Simulation summary

[r²SCAN] LaAg2O4 (C2/c, #15), calculated at 300 K: phonon thermal conductivity (κ_ph) = 11 W/(m·K), monoisotopic lattice thermal conductivity = 11 W/(m·K), κ_ph with boundary scattering for 100 nm grains = 6.3 W/(m·K), lattice thermal diffusivity (D_lat) = 4.2 mm²/s, isochoric heat capacity Cv = 2.51 MJ/(m³ K), anharmonic phonon linewidth as a percentage of phonon frequency (weighted by heat capacity) = 1.3
[r2SCAN+U] ZnNi2O3(O2) (C2/m, #12) (remark: has imaginary modes; without LO-TO splitting): highest phonon wavenumber at q = 0 (without LO–TO splitting) = 1171 1/cm
[r2SCAN+rVV10 and r2SCAN] RbYS2 (R-3m, #166): mean polar LO phonon energy = 37 meV
[HSE06 + spin-orbit coupling] defect chalcopyrite ZnGa2Te4 (I-4), holes: (PF/τ)_max (300 K) = 6.0 ×10¹⁰ W/(m K² s), (PF/τ)_max (600 K) = 18 ×10¹⁰ W/(m K² s), (PF/τ)_max (900 K) = 34 ×10¹⁰ W/(m K² s)
[r2SCAN+U+rVV10] chromic bromide (R-3, #148), calculated at 600 K: phonon frequency below which 50% of the heat is carried = 44 1/cm, phonon frequency below which 90% of the heat is carried = 113 1/cm
[r²SCAN] NaSr3Gd(PO4)3F (P-3, #147), calculated at 600 K: lattice thermal conductivity κ_L of an individual 100 nm crystallite along the a axis = 0.93 W/(m·K), b-axis lattice thermal conductivity of a single 100 nm grain = 0.93 W/(m·K), grain-interior phonon thermal conductivity parallel to c at 100 nm grain size = 0.95 W/(m·K)
[r2SCAN+U] BaCuFeF7 (Cc, #9): shortest Cu–F bond length = 1.84 Å, shortest Fe–F bond length = 1.88 Å, shortest Ba–F bond length = 2.68 Å
[r²SCAN] holmium hydride oxide (F-43m, #216): highest linear electro-optical (Pockels) coefficient = 3.10 pm/V, maximum electro-optic figure of merit n³r = 28.9 pm/V, max. EO figure of merit n³r/ε_r (ε_r parallel to the field) = 1.97 pm/V, refractive index = 2.104
[r²SCAN] SrHf2F10 (C2/c, #15): highest polar LO phonon frequency = 627 1/cm
[r²SCAN] zircon-type yttrium orthoarsenate (I41/amd, #141): strongest infrared line wavenumber = 790 1/cm, intensity of the strongest infrared line = 1641 km/mol, total infrared intensity = 4112 km/mol, highest polar LO phonon frequency = 936 1/cm
[r2SCAN+rVV10] C5H8AgBrN2 (C2/m) (remark: has imaginary modes): lowest phonon frequency ω_min (imaginary shown as negative) = -95 1/cm, frequency of the highest phonon mode = 3234 1/cm
[r²SCAN] zinc fluosilicate (R-3, #148): ion-clamped dielectric constant = 2.09, ε_ionic = 3.51, refractive index = 1.45, birefringence Δn = 0.006, reflectance in the transparent region below the gap = 0.033, high-frequency polarizability α_∞ = 5.63 Å³ per formula unit
[HSE06 + spin-orbit coupling] β-silver vanadium trioxide (Cm, #8), electrons: thermopower at 300 K for a doping level of 1e+18 cm⁻³ = -707 uV/K, thermopower at 300 K for a doping level of 1e+19 cm⁻³ = -509 uV/K, thermopower at 300 K for a doping level of 1e+20 cm⁻³ = -312 uV/K, thermopower at 300 K for a doping level of 1e+21 cm⁻³ = -129 uV/K
[r²SCAN] ZnGeAsP (I212121, #24) (remark: signs depend on the cell's orientation): electro-optic coefficient r63 = -3.18 pm/V, electro-optic coefficient r41 = -3.16 pm/V, electro-optic coefficient r52 = -3.08 pm/V
[r²SCAN] AgCo5S8 (F-43m, #216), calculated at 300 K (remark: metallic, and in good metals electrons carry most of the heat; the lattice part leaves out scattering by electrons, so may be too high): phonon thermal conductivity (κ_ph) = 15 W/(m·K), monoisotopic lattice thermal conductivity = 15 W/(m·K), κ_ph with boundary scattering for 100 nm grains = 5.7 W/(m·K), lattice thermal diffusivity (D_lat) = 6.3 mm²/s, isochoric heat capacity Cv = 2.29 MJ/(m³ K), anharmonic phonon linewidth as a percentage of phonon frequency (weighted by heat capacity) = 0.55
[r²SCAN] ordered Ba0.5Sr0.5MgF4 (I-4, #82), calculated at 300 K: lattice contribution to the thermal conductivity parallel to a = 1.5 W/(m·K), LTC along the b-axis = 1.5 W/(m·K), lattice thermal conductivity along the c axis = 1.3 W/(m·K)
[r²SCAN] Ba2SrF8 (C2/m): average phonon frequency of the Ba atoms = 103 1/cm, average phonon frequency of the Sr atoms = 124 1/cm, average phonon frequency of the F atoms = 218 1/cm
[r2SCAN + spin-orbit coupling] lanthanum oxide nitrate (Pcca, #54), electrons (remark: The electrons are so heavy that they may hop rather than move in bands, which the calculation assumes): thermopower at 900 K for a doping level of 1e+18 cm⁻³ = -848 uV/K, thermopower at 900 K for a doping level of 1e+19 cm⁻³ = -649 uV/K, thermopower at 900 K for a doping level of 1e+20 cm⁻³ = -451 uV/K, thermopower at 900 K for a doping level of 1e+21 cm⁻³ = -251 uV/K
[r2SCAN+U+rVV10] CsFeI3 (C2/c, #15): dω/dP of the highest-frequency phonon = 7.0 cm-1/GPa, −d ln ω_max/d ln V = 0.62, minimum of −∂ln ω_i/∂ln V over modes with ω_i ≥ 50 cm-1 = 0.5, bulk modulus = 16 GPa
[r²SCAN] calcium fluosilicate (R-3, #148): average phonon frequency of the Ca atoms = 231 1/cm, average phonon frequency of the Si atoms = 569 1/cm, average phonon frequency of the F atoms = 348 1/cm
[r²SCAN] wurtzite-derived Mg2PN3, calculated at 600 K: phonon thermal conductivity (κ_ph) = 12 W/(m·K), monoisotopic lattice thermal conductivity = 12 W/(m·K), κ_ph with boundary scattering for 100 nm grains = 8.4 W/(m·K), lattice thermal diffusivity (D_lat) = 3.7 mm²/s, isochoric heat capacity Cv = 3.33 MJ/(m³ K), anharmonic phonon linewidth as a percentage of phonon frequency (weighted by heat capacity) = 2.1
[r2SCAN+rVV10 and r2SCAN] tripotassium arsenide (P63/mmc, #194): electron Fröhlich coupling constant = 0.883, stabilisation energy of the electron polaron = 14 meV, electron polaron effective mass = 0.17 m_0, mean polar LO phonon energy = 15 meV
[HSE] stannic sulfide (Fd-3m, #227): ion-clamped dielectric constant = 6.19, refractive index = 2.49, birefringence Δn = 0.000, reflectance in the transparent region below the gap = 0.182, high-frequency polarizability α_∞ = 10.8 Å³ per formula unit; vs experiment: SnS2 (CdI2 type, P-3m1): size of the birefringence = 0.69 (single crystal, at 690 nm); SnS2 (P-3m1): electronic permittivity = 5.7 (along c), refractive index = 2.16 (along c)
[r2SCAN + spin-orbit coupling] Cu2MoTe4 (I-42m, #121) (remark: The undoped crystal's own electrons and holes change the coefficient by 10 μV/K or more up to 10¹⁹ per cm³ at 600 K and up to 10²⁰ at 900 K, and the second set's often at heavier doping and lower temperature too. Those values hang on the gap, and on giving electrons and holes the same relaxation time. r2SCAN usually makes a gap too narrow. HSE06 gives these bands a gap of 0.71 eV): carrier concentration n = p in the undoped material at 300 K = 9.4e+15 cm^-3, carrier concentration n = p in the undoped material at 600 K = 2.2e+18 cm^-3, carrier concentration n = p in the undoped material at 900 K = 2e+19 cm^-3
[r²SCAN] CaAsP (Pm), at 300 K: phonon thermal conductivity (κ_ph) = 4.2 W/(m·K), monoisotopic lattice thermal conductivity = 4.2 W/(m·K), κ_ph with boundary scattering for 100 nm grains = 2.9 W/(m·K), lattice thermal diffusivity (D_lat) = 2.4 mm²/s, isochoric heat capacity Cv = 1.76 MJ/(m³ K), anharmonic phonon linewidth as a percentage of phonon frequency (weighted by heat capacity) = 1.7
[HSE06 + spin-orbit coupling] Ag2HgSiTeSe3 (Cm, #8), electrons: thermopower at 900 K for a doping level of 1e+18 cm⁻³ = -375 uV/K, thermopower at 900 K for a doping level of 1e+19 cm⁻³ = -217 uV/K, thermopower at 900 K for a doping level of 1e+20 cm⁻³ = -116 uV/K
[r²SCAN] filled skutterudite ThRu4P12, calculated at 300 K: phonon thermal conductivity (κ_ph) = 11 W/(m·K), monoisotopic lattice thermal conductivity = 12 W/(m·K), κ_ph with boundary scattering for 100 nm grains = 7.6 W/(m·K), lattice thermal diffusivity (D_lat) = 5.1 mm²/s, isochoric heat capacity Cv = 2.25 MJ/(m³ K), anharmonic phonon linewidth as a percentage of phonon frequency (weighted by heat capacity) = 0.37
[r2SCAN + spin-orbit coupling] alpha-trimagnesium dibismuthide, electrons (remark: The undoped crystal's own electrons and holes change the coefficient by 10 μV/K or more up to 10²⁰ per cm³ at 300 K, up to 10²⁰ at 600 K and up to 10²⁰ at 900 K, and the second set's often at heavier doping and lower temperature too. Those values hang on the overlap, and on giving electrons and holes the same relaxation time. r2SCAN can close a real gap. HSE06 gives these bands no gap): thermopower at 300 K for a doping level of 1e+18 cm⁻³ = -49 uV/K, thermopower at 300 K for a doping level of 1e+19 cm⁻³ = -50 uV/K, thermopower at 300 K for a doping level of 1e+20 cm⁻³ = -55 uV/K, thermopower at 300 K for a doping level of 1e+21 cm⁻³ = -32 uV/K
[r²SCAN] InGaAl2O6 (C2/c), at 300 K: cubic-to-harmonic force ratio in percent at classical thermal displacements = 14, percentage share of four-phonon interactions in the scattering of heat-conducting phonons = 6, coherence contribution to lattice thermal conductivity in percent = 8
[r2SCAN + spin-orbit coupling] calcium orthoarsenate (R-3m, #166), electrons: thermopower at 900 K for a doping level of 1e+18 cm⁻³ = -535 uV/K, thermopower at 900 K for a doping level of 1e+19 cm⁻³ = -338 uV/K, thermopower at 900 K for a doping level of 1e+20 cm⁻³ = -157 uV/K
[r²SCAN] HgZnS2 (Pmn21): refractive index for light polarized along the a axis = 2.623, refractive index for light polarized along the b axis = 2.664, refractive index for polarisation parallel to the c-axis = 2.586
[r²SCAN] CdZn2O3 (Cc) (remark: signs depend on the cell's orientation): piezoelectric modulus d11 = -8.3 pC/N, piezoelectric modulus d12 = 8.9 pC/N, piezoelectric modulus d13 = -0.5 pC/N, piezoelectric modulus d15 = -8.2 pC/N, piezoelectric modulus d24 = -7.7 pC/N, piezoelectric modulus d26 = 16.3 pC/N